DFT results

IrRh2Zn (I-4m2, tetragonal)
functional: DFT-PBEsol
incompressibility: 266 GPa

V5Ni (P2/m), +1.5% biaxial strain in the (001) plane
functional: DFT-r2SCAN
distance from Ni to its farthest first-shell neighbor: 3.041 angstrom

MnSi2 (P4/mmm, tetragonal)
functional: DFT-PBEsol
heat of formation: -0.43 eV atom⁻¹

Pt4ZnGa3Ge4 (P-43m, cubic)
functional: DFT-r2SCAN
lowest zone-center optical phonon frequency (negative if imaginary): 73.01 cm-1

Nb2Cr3Mo (R-3m, rhombohedral)
functional: DFT-HSE06
remark: without LO-TO splitting
highest optical phonon frequency at Γ: 398 cm-1

YGaAl2 (P4/mmm, tetragonal)
functional: DFT (LDA)
volume per atom: 18.2 Å3/atom

BeGePAs (Cc, monoclinic)
functional: DFT-PBEsol
heat of formation: -0.22 eV atom⁻¹

TaIr5 (Cmmm, orthorhombic), (001)-plane biaxial strain: -0.75%
functional: r2SCAN+rVV10+SOC
electronic DOS in a window of about ±0.2 eV centered on the Fermi energy: 0.549 states/eV per atom
E_strained − E_unstrained: 3.380 meV/atom
average in-plane stress (σxx + σyy)/2 (tensile > 0): -4.941 GPa

Ba3Be3AsP2H3 (R3, rhombohedral)
functional: SCAN+rVV10
orientationally averaged effective hole mass (harmonic average): 1.505 m₀
mixing enthalpy with respect to P3m1 BaBePH and P3m1 BaBeAsH: -0.073 meV/atom

WSi5C6 (C222, orthorhombic)
functional: DFT-r2SCAN
lowest zone-center optical phonon frequency (negative if imaginary): 156.9 cm-1

Sn4Ge7Si (P3m1, trigonal), (0001)-plane biaxial strain: -3%
functional: GFN1-xTB (tight binding)
volume per atom: 25.8 Å3/atom

VN (I41md, tetragonal)
functional: DFT-r2SCAN
remark: without LO-TO splitting
highest optical phonon frequency at Γ: 687 cm-1

Na4Ni5Pd (Cm, monoclinic)
functional: PET-OMat-S (machine-learned potential)
incompressibility: 51 GPa

Mg6ZnGa (Pm-3)
functional: DFT-PBEsol
volume per atom: 20.0 Å3/atom

CuAu-ordered Ga2AsP
functional: DFT-HSE06
remark: doubtful: it includes the strain energy of another functional's geometry
mixing enthalpy with respect to F-43m GaP and F-43m GaAs: 7.575 meV/atom

Li2MgCdBiSb (Pmm2), +1.8% shear strain between [001] and [100]
functional: DFT-r2SCAN
remark: without LO-TO splitting
highest optical phonon frequency at Γ: 313 cm-1

LaNiCuGa (R3m, rhombohedral)
functional: r2SCAN+rVV10
heat of formation: -0.42 eV atom⁻¹

AlInSi2O7 (C2)
functional: PET-OMAD-S (machine-learned potential)
Voigt–Reuss–Hill shear modulus: 69.97 GPa
polycrystalline Young's modulus (Hill): 184.6 GPa
maximum zone-centre vibrational frequency of the computational cell: 1074 cm-1
Poisson's ratio (Voigt–Reuss–Hill average): 0.319
polycrystalline longitudinal sound velocity: 7.775 km/s
aggregate shear-wave velocity VS: 4.008 km/s

InTaO4 (C2/m, monoclinic)
functional: DFT-HSE06
volume per atom: 14.2 Å3/atom
experiment: InTaO4 (P2/c): volume = 11.98 Å³/atom (diffraction)

Al2PSb (P3m1, trigonal), (0001)-plane biaxial strain: +3%
functional: PET-OMAD-S (machine-learned potential)
lowest zone-center optical phonon frequency (negative if imaginary): 69.11 cm-1

Ti4Ga3Hg (I4/mmm, tetragonal)
functional: BEEF-vdW
heat of formation: -0.27 eV atom⁻¹

Cs2MgCdAsP (I212121, orthorhombic)
functional: DFT-PBEsol
CBM effective mass: 0.21 m₀

Zr3S2Se4 (P-3m1, trigonal), (0001)-plane biaxial strain: +2%, cell clamped out of plane
functional: rVV10+SOC
E_strained − E_unstrained: 8.432 meV/atom
average in-plane stress (σxx + σyy)/2 (tensile > 0): 2.581 GPa

K2HgBr4 (C2/m)
functional: DFT-r2SCAN
maximum zone-centre vibrational frequency of the computational cell: 185.9 cm-1